DFT results

[GGA-PBEsol] 2H-gallium(III) antimonide (remark: without LO-TO splitting): highest-frequency Γ mode without LO–TO splitting = 222 1/cm [experiment: GaSb (zinc blende, F-43m): highest zone-centre phonon 225.6 cm⁻¹ (Raman scattering)]